{"formula": "Ca2YAu2AgIn3 (010)", "sg": "Amm2", "case": "film thickness 20.3 Å", "xc": "hybrid DFT (HSE06)", "theoretical E_gap [eV]": 0.00}
{"formula": "ZrRhAg2 (100)", "sg": "I4/mmm", "case": "film thickness 3.8 Å", "xc": "HSEsol", "work function [eV]": 4.07}
{"formula": "Nb2Au", "case": "(100) film, about 8 Å thick", "xc": "AM05", "work function [eV]": 3.29}
{"formula": "CdHg4S2Se3", "sg": "Imm2", "xc": "BEEF-vdW", "theoretical energy gap between occupied and unoccupied states [eV]": 0.000}
{"formula": "TaPd3 (100)", "sg": "Pmmn", "case": "film thickness 11.3 Å", "xc": "DFT-PBEsol", "theoretical E_gap [eV]": 0.00}
{"formula": "Ti3Cu4", "sg": "I4/mmm", "case": "substitutional Sc on the Ti site (Sc_{Ti}) (10-fold site), 1 of 15 replaced", "xc": "hybrid DFT (HSE06)", "mean density of states in a window of roughly ±0.4 eV centred on EF [states/eV per atom]": 0.333, "spin polarization P close to the Fermi level [%]": -3.71, "net magnetic moment of the simulation cell (spin only) [Bohr magnetons]": 2.383, "largest single-site spin moment (m_max) [Bohr magnetons]": 0.533}
{"formula": "CuBiO2", "sg": "C2/m", "xc": "DFT (r2SCAN)", "effective mass of electrons [m0]": 0.38}
{"formula": "ZrRhZnIn", "sg": "F-43m", "case": "neutral vacancy on the Rh sublattice (V_{Rh}), 32 atoms/cell", "xc": "DFT-PBEsol", "mean density of states in a window of roughly ±0.4 eV centred on EF [states/eV per atom]": 0.415}
{"formula": "LuCrO4 (110)", "sg": "I41/amd", "case": "film thickness 4.9 Å", "xc": "DFT (r2SCAN)", "net spin moment [μ_B/atom]": 0.17}
{"formula": "ZrPt2Se4Te2", "sg": "P3m1", "case": "neutral Zr antisite on the Pt site (Zr_{Pt}) (next to 3 Se and 3 Te), 36-atom host supercell, chemical potentials taken from the elemental phases", "xc": "rev-vdW-DF2", "remark": "doubtful: it includes the strain energy of another functional's geometry", "defect formation energy [eV]": -1.34}
{"formula": "TiAuZnAl", "sg": "P2/m", "xc": "DFT (r2SCAN)", "mean density of states in a window of roughly ±0.4 eV centred on EF [states/eV per atom]": 0.552, "GH [GPa]": 65.76, "Young's modulus (Voigt–Reuss–Hill average) [GPa]": 169.6, "Hill-averaged Poisson ratio": 0.289, "longitudinal wave velocity of the polycrystalline aggregate [km s⁻¹]": 4.970, "isotropic aggregate VS [km s⁻¹]": 2.705}
{"formula": "BaSrMgAs2", "sg": "Cmc21", "xc": "MS1", "theoretical Eg^dir [eV]": 1.520}
{"formula": "MgLa12Al3", "sg": "P4/mmm", "case": "neutral vacancy on the La sublattice (V_{La}) (site 4 of 5), 32 atoms/cell", "xc": "DFT (r2SCAN)", "mean density of states in a window of roughly ±0.4 eV centred on EF [states/eV per atom]": 1.194}
{"formula": "Ti10AlGa", "sg": "C2/m", "xc": "PET-OMat-S (machine-learned potential)", "isotropic aggregate VS [km s⁻¹]": 2.795, "θD^el [K]": 364.6}
{"formula": "TaFe", "sg": "Pm-3m", "case": "(110) surface, 8.6 Å film", "xc": "EAM (force field)", "specific surface energy [J/m2]": 2.34}
{"formula": "Nb2IrPdSi2", "sg": "Pmc21", "xc": "DFT-PBEsol", "θD^el [K]": 456.9}
{"formula": "CoMg3In", "sg": "P4/mmm", "xc": "DFT-PBEsol", "heat of formation [eV per atom]": 0.19}
{"formula": "Ag8In (001)", "sg": "I4/mmm", "case": "film thickness 8.3 Å", "xc": "hybrid DFT (HSE06)", "mean density of states in a window of roughly ±0.2 eV centred on EF [states/eV per atom]": 0.302}
{"formula": "K2MoO3S", "sg": "P-1", "case": "substitutional P on the S site (P_{S}), 1 of 4 replaced", "xc": "AM05", "remark": "doubtful: it includes the strain energy of another functional's geometry", "substitution energy E_sub [eV]": 2.92}
{"formula": "TiRuIrSn", "sg": "I-4m2", "case": "neutral Ru antisite on the Sn site (Ru_{Sn}), 32-atom host supercell, chemical potentials taken from the elemental phases", "xc": "optB88-vdW", "remark": "doubtful: it includes the strain energy of another functional's geometry", "defect formation energy [eV]": 0.66}
{"formula": "Lu4Hf3O12 (100)", "sg": "P-1", "case": "film thickness 12.0 Å", "xc": "hybrid DFT (HSE06)", "mean NN distance [angstrom]": 2.061, "film thickness measured between the outermost atomic centers [angstrom]": 10.94, "shortest nearest-neighbor distance [angstrom]": 1.917}
{"formula": "Ca3SiO", "sg": "Imma", "case": "substitutional C on the O site (C_{O}), 1 of 6 replaced", "xc": "r2SCAN+D3(BJ)-ATM", "remark": "doubtful: the moment doesn't fit the electron count, so bands are partly filled on this k-mesh", "net magnetic moment of the simulation cell (spin only) [Bohr magnetons]": 0.892, "largest single-site spin moment (m_max) [Bohr magnetons]": 0.546}
{"formula": "Rh3In2S2", "sg": "R-3m", "xc": "DFT (r2SCAN)", "length of lattice vector a [angstrom]": 5.634, "cell length c [angstrom]": 13.61, "volumetric mass density [g cm⁻³]": 8.023, "mean NN distance [angstrom]": 2.436, "average nearest-neighbor distance around In (CN = 6) [angstrom]": 2.804, "experiment": "a = 5.588 Å (293 K, X-ray diffraction)"}
{"formula": "Sr3Cu2Ge3 (010)", "sg": "Cmcm", "case": "film thickness 11.4 Å", "xc": "AM05", "remark": "doubtful: it includes the strain energy of another functional's geometry", "specific surface energy [J/m2]": 0.83}
{"formula": "SrZrSe3 (010)", "sg": "Pnma", "case": "film thickness 5.9 Å", "xc": "r2SCAN+D3(BJ)", "electron affinity (EA) [eV]": 4.35}
{"formula": "Mg2CdZn3O6", "sg": "Pm", "case": "neutral vacancy on the Zn sublattice (V_{Zn}) (site 3 of 3), 24 atoms/cell", "xc": "r2SCAN+D3(BJ)-ATM", "net magnetic moment of the simulation cell (spin only) [Bohr magnetons]": 2, "largest single-site spin moment (m_max) [Bohr magnetons]": 0.399}
{"formula": "Ca2Pb (100)", "sg": "Pnma", "case": "film thickness 18.4 Å", "xc": "DFT-PBEsol", "mean NN distance [angstrom]": 3.199, "film thickness measured between the outermost atomic centers [angstrom]": 17.83, "shortest nearest-neighbor distance [angstrom]": 3.102}
{"formula": "Pt2Si", "sg": "P31m", "case": "Co substituting for Pt (4-fold site), 1 in 18", "xc": "r2SCAN-L", "remark": "doubtful: it includes the strain energy of another functional's geometry", "substitution energy E_sub [eV]": 0.41}
{"formula": "NiCu5 (010)", "sg": "Amm2", "case": "film thickness 5.0 Å", "xc": "DFT-PBEsol", "mean density of states in a window of roughly ±0.2 eV centred on EF [states/eV per atom]": 0.513}
{"formula": "filled skutterudite Co4SnSb12", "case": "neutral vacancy on the Co sublattice (V_{Co}), 34-atom host supercell, chemical potentials taken from the elemental phases", "xc": "PET-OMat-S (machine-learned potential)", "defect formation energy [eV]": 1.48}
{"formula": "La2YIn3Te6 (010)", "sg": "C2/m", "case": "film thickness 20.0 Å", "xc": "DFT (LDA)", "theoretical Eg^dir [eV]": 0.529}
{"formula": "Co4PdNi", "sg": "P-6m2", "case": "(11-20) surface, 3.8 Å film", "xc": "DFT-PBEsol", "mean NN distance [angstrom]": 2.340, "film thickness measured between the outermost atomic centers [angstrom]": 2.858, "shortest nearest-neighbor distance [angstrom]": 2.245}